{"formula": "Ba3(BO3)As", "sg": "P63/mmc", "case": "at 300 K", "xc": "r2SCAN", "lattice thermal conductivity within one 100 nm grain (a) [W/(m K)]": 1.4, "lattice thermal conductivity within one 100 nm grain (b) [W/(m K)]": 1.4, "lattice thermal conductivity within one 100 nm grain (c) [W/(m K)]": 0.92}
{"formula": "calcium magnesium vanadium fluoride (CaMg₂VF₈)", "sg": "Cmmm, #65", "case": "at a temperature of 600 K", "xc": "r2SCAN+U", "median free path (heat carriers) [nm]": 4.3, "median speed (heat carriers) [km/s]": 3.2, "median lifetime (heat carriers) [ps]": 1.3}
{"formula": "AlCuGeTe₄", "sg": "I4̄, #82", "xc": "r2SCAN and r2SCAN+rVV10", "remark": "signs depend on the cell's orientation", "electrons' part of the Pockels coefficient (r63) [pm/V]": 7.02, "electrons' part of the Pockels coefficient (r41) [pm/V]": 7.24, "electrons' part of the Pockels coefficient (r51) [pm/V]": 2.29, "electrons' part of the Pockels coefficient (r13) [pm/V]": 2.22}
{"formula": "iridium disulfide", "sg": "Pnma, #62", "case": "at a temperature of 600 K", "xc": "r2SCAN", "cubic forces at classical thermal displacements percent of harmonic": 16, "four phonon percent of heat carrying phonons scattering": 5, "tunnelling percent of conductivity": 2}
{"formula": "tungsten molybdenum selenide (WMoSe₄)", "sg": "P6̄m2, #187", "case": "at a temperature of 600 K", "xc": "r2SCAN+rVV10", "lattice thermal conductivity (a) [W/(m K)]": 24, "lattice thermal conductivity (b) [W/(m K)]": 24, "lattice thermal conductivity (c) [W/(m K)]": 0.68}
{"formula": "Ba2Bi2Si4O13", "sg": "C2/c", "case": "at 300 K", "xc": "r2SCAN", "frequency below which heat is carried in 100 nm grains (50%) [cm-1]": 45, "frequency below which heat is carried in 100 nm grains (90%) [cm-1]": 307}
{"formula": "hollandite Ru₆BaO₁₂", "sg": "P4/n, #85", "case": "at a temperature of 300 K", "xc": "r2SCAN", "remark": "metallic, and in good metals electrons carry most of the heat; the lattice part leaves out scattering by electrons, so may be too high", "lattice thermal conductivity [W/(m K)]": 5.6, "isotopically pure lattice thermal conductivity [W/(m K)]": 5.6, "lattice thermal conductivity in 100 nm grains [W/(m K)]": 4.0, "lattice thermal diffusivity [mm²/s]": 2.2, "isochoric heat capacity [MJ/(m³ K)]": 2.57, "heat capacity weighted anharmonic linewidth percent of frequency": 0.89}
{"formula": "AlGeSe₃", "sg": "P3̄1m, #162", "case": "at a temperature of 600 K", "xc": "r2SCAN+rVV10", "median speed (heat carriers along the worst direction) [km/s]": 1.7, "median lifetime (heat carriers along the worst direction) [ps]": 26}
{"formula": "Sr₂AgP₂O₈", "sg": "C2/m, #12", "case": "at a temperature of 600 K", "xc": "r2SCAN", "lattice thermal conductivity [W/(m K)]": 1.3, "isotopically pure lattice thermal conductivity [W/(m K)]": 1.3, "lattice thermal conductivity in 100 nm grains [W/(m K)]": 1.2, "lattice thermal diffusivity [mm²/s]": 0.52, "isochoric heat capacity [MJ/(m³ K)]": 2.47, "heat capacity weighted anharmonic linewidth percent of frequency": 7.1}
{"formula": "BeAs2", "sg": "P21/c", "case": "at 300 K", "xc": "r2SCAN", "lattice thermal conductivity [W/(m K)]": 42, "isotopically pure lattice thermal conductivity [W/(m K)]": 42, "lattice thermal conductivity in 100 nm grains [W/(m K)]": 12, "lattice thermal diffusivity [mm²/s]": 23, "isochoric heat capacity [MJ/(m³ K)]": 1.78, "heat capacity weighted anharmonic linewidth percent of frequency": 0.27}
{"formula": "Sr5Rh14B10", "sg": "Fmmm", "xc": "PBEsol", "phonon-limited resistivity at 300 K [μΩ cm]": 23.0}
{"formula": "palladium(II) bromide", "sg": "C2/c, #15", "case": "at a temperature of 300 K", "xc": "r2SCAN+rVV10", "lattice thermal conductivity [W/(m K)]": 1.8, "isotopically pure lattice thermal conductivity [W/(m K)]": 1.8, "lattice thermal conductivity in 100 nm grains [W/(m K)]": 1.6, "lattice thermal diffusivity [mm²/s]": 1.2, "isochoric heat capacity [MJ/(m³ K)]": 1.48, "heat capacity weighted anharmonic linewidth percent of frequency": 1.8}
{"formula": "Na2Zn(SeO4)2·2H2O", "sg": "P-1", "xc": "r2SCAN", "volume [Å³/atom]": 10.8, "experimental value": "volume 10.91 Å³/atom (diffraction)"}
{"formula": "Ca3Sn2S7", "sg": "P63", "case": "at 300 K", "xc": "r2SCAN+rVV10", "cubic forces at classical thermal displacements percent of harmonic": 19, "four phonon percent of heat carrying phonons scattering": 6, "tunnelling percent of conductivity": 10}
{"formula": "magnesium tantalum nitride (Mg₂TaN₃)", "sg": "C2/c, #15", "case": "at a temperature of 600 K", "xc": "r2SCAN", "lattice thermal conductivity (a) [W/(m K)]": 12, "lattice thermal conductivity (b) [W/(m K)]": 6.7, "lattice thermal conductivity (c) [W/(m K)]": 13}
{"formula": "barium hafnium selenide (Ba₃Hf₂Se₇)", "sg": "I4/mmm, #139", "xc": "r2SCAN+rVV10", "computed least direct gap [eV]": 0.97, "computed band gap with spin-orbit coupling [eV]": 0.60}